compound	space group	system	method	remark	result	expt.
Mg3Cd3HfO8	C2/m	-	DFT (r2SCAN)	doubtful	hole mass (harmonic mean over directions) 0.757 m_e	-
IrAg₇	#225	biaxially strained by +1.5% in the (001) plane	DFT (r2SCAN)	-	density of states within about 0.2 eV of the Fermi level 0.358 states/eV per atom; energy relative to the unstrained cell 2.170 meV/atom; mean in-plane stress, positive in tension 1.273 GPa	-
SrLaAg₂Bi₂	#164	-	DFT (PBEsol)	-	density of states within about 0.2 eV of the Fermi level 0.421 states/eV per atom; shear modulus (Hill average) 23.46 GPa; Young's modulus (Hill average) 60.45 GPa; elastic constant C11 99.17 GPa; elastic constant C12 38.51 GPa; elastic constant C13 36.64 GPa	-
kagome FeGe	-	biaxially strained by -1.5% in the (10-10) plane	HISS	-	computed band gap 0.00 eV	unstrained FeGe (hexagonal kagome (CoSn type), P6/mmm): band gap 0 eV (metallic, no gap)
MgCdZn2Te4	P-42m	-	DFT (r2SCAN)	-	highest zone-centre vibration of the computed cell 264.9 cm⁻¹	-
Ti₃Pt	#223	[001], [110] shear strain component = +3%	hybrid DFT (HSE06)	-	density of states within about 0.2 eV of the Fermi level 0.849 states/eV per atom; energy relative to the unstrained cell 1.923 meV/atom; shear stress 1.282 GPa	-
cubic BAs	F-43m	-2% uniaxial strain along [001]	evGW0@r²SCAN	-	computed smallest direct gap 4.086 eV	unstrained BAs (F-43m): smallest direct gap 4.12 eV (298 K, ellipsometry)
VIr3	Pm-3m	-	DFT (r2SCAN)	-	density of states within about 0.2 eV of the Fermi level 0.484 states/eV per atom; mean Fermi velocity 5.198 10⁵ m/s; Drude plasma energy (mean over directions) 5.581 eV; resistivity times mean free path, ρλ (mean over directions) 10.77 10⁻¹⁶ Ω m²	-